First-principles data

crystal & symmetry & case & method & result & expt. \\
\hline
ScInAl2O6 & R3 & neutral In-on-Al antisite (site 1 of 2), 40-atom cell, from the pure elements & DFT (PBEsol) & formation energy 4.08 eV & - \\
IrRhNiAl3 & P4mm & (110) surface, 6.3 Å film & PET-OMat-S (machine-learned potential) & surface energy 1.67 J/m2 & - \\
rhombohedral germanium selenide (11-20) & #160 & film thickness 3.9 Å & DFT (PBEsol) & ionization energy 4.99 eV & GeSe (orthorhombic (GeS-type, Pnma)): ionisation energy 5.47 eV (photoemission) \\
AlBN2 & - & slab model of the (11-20) surface, approx. thickness: 8 Å, orientation: {110} (parent cubic basis), substitution: As for outermost Al & DFT (PBE) & electron affinity 3.23 eV & - \\